- C₅H₃BrN₂Te₂ in P1, no. 1, at 4 GPa: PET-MAD-S 1.6+D3(BJ) (machine-learned potential) V/N 13.5 Å^3/atom
- Au₂Rh₃IrLa₄ in Cm, no. 8, +2.25% uniaxial strain along [100]: HSE06 hybrid DFT V/N 23.4 Å^3/atom
- NbTiC in P3̄m1, no. 164, P-3m1 order with 25% unlike pairs: r2SCAN meta-GGA V/N 13.6 Å^3/atom
- alpha-MgH2 in P42/mnm: PBEsol+D3(BJ) V/N 9.6 Å^3/atom; vs measured: volume 10.27 Å³/atom (diffraction)